First-principles data

Q: What does MACE-MPA-0 (machine-learned potential) give for RhPtAg in P2/c (2 + 2 superlattice)?
A: The cell volume per atom is 16 Å3/atom.

Task: estimate the HSE06 result for Ag2ScAlO4 in P2/m (3 + 3 superlattice).
Answer: cell volume per atom 12 Å3/atom

Task: estimate the r²SCAN result for Nb4Co6SiGe in P-3m1 (1 + 1 superlattice).
Answer: cell volume per atom 13 Å3/atom

In the lab, LaTaO4 (Cmc21) shows a volume of 13.70 Å³/atom (diffraction).
Q: What does PBEsol give for LaTaO4 in Cmc21?
A: The cell volume per atom is 13 Å3/atom.

Task: estimate the HSE06 result for BaLaNO in R3m.
Answer: cell volume per atom 20 Å3/atom

Task: estimate the PBEsol result for Zr4TeSe in C2/m.
Answer: cell volume per atom 22 Å3/atom

When WB2 (P6/mmm) is measured, the volume is 8.03 Å³/atom (diffraction).
Task: estimate the r²SCAN result for WB2 in R-3m.
Answer: cell volume per atom 9 Å3/atom

Task: estimate the vdW-DF-cx result for KBaP in F-43m.
Answer: cell volume per atom 36 Å3/atom

Task: estimate the PET-MAD-S 1.6 (machine-learned potential) result for Y6Ga2CN in P4/mmm (1 + 1 superlattice).
Answer: cell volume per atom 22 Å3/atom

Q: What does PBEsol give for Mg2PdAl in P63/mmc?
A: The cell volume per atom is 18 Å3/atom.

Task: estimate the PET-OMat-S (machine-learned potential) result for Ta2Al3 in C2/m.
Answer: cell volume per atom 17 Å3/atom

Q: What does r²SCAN give for FeAuGa2 in Pmma (remark: doubtful)?
A: The cell volume per atom is 16 Å3/atom.

Q: What does PBEsol+U give for ZrTiO4 in I-4m2 (1 + 1 superlattice)?
A: The cell volume per atom is 13 Å3/atom.

Task: estimate the PET-MAD-S 1.6 (machine-learned potential) result for MoTe2F in R-3m.
Answer: cell volume per atom 24 Å3/atom

Q: What does PET-OMat-S (machine-learned potential) give for Mo2IrCo in P4/mmm?
A: The cell volume per atom is 14 Å3/atom.

Q: What does PBEsol give for BaSrGaNbO6 in R-3m (2 + 2 superlattice)?
A: The cell volume per atom is 13 Å3/atom.

Task: estimate the HSE06 result for MgHfZrIn in Pmmm (2 + 2 superlattice).
Answer: cell volume per atom 22 Å3/atom

Q: What does r2SCAN+SOC give for AgAuIn4 in P-6m2 (3 + 3 superlattice)?
A: The cell volume per atom is 23 Å3/atom.

Q: What does PET-MAD-S 1.6 (machine-learned potential) give for HfSn2 in Cmcm?
A: The cell volume per atom is 23 Å3/atom.

Task: estimate the r²SCAN result for Ir2SnGe in Pmma (1 + 1 superlattice).
Answer: cell volume per atom 18 Å3/atom

Q: What does PET-OMAD-S (machine-learned potential) give for CuAuAgIn in Pmm2 (1 + 1 superlattice)?
A: The cell volume per atom is 17 Å3/atom.

Q: What does PBEsol give for NaCuMnTeSe in P3m1 (3 + 3 superlattice)?
A: The cell volume per atom is 22 Å3/atom.

Task: estimate the EAM (force field) result for PtPdCo3 in Imm2.
Answer: cell volume per atom 13 Å3/atom

Q: What does MACE-MPA-0 (machine-learned potential) give for BeHgSiGeAs4 in P2 (2 + 2 superlattice)?
A: The cell volume per atom is 23 Å3/atom.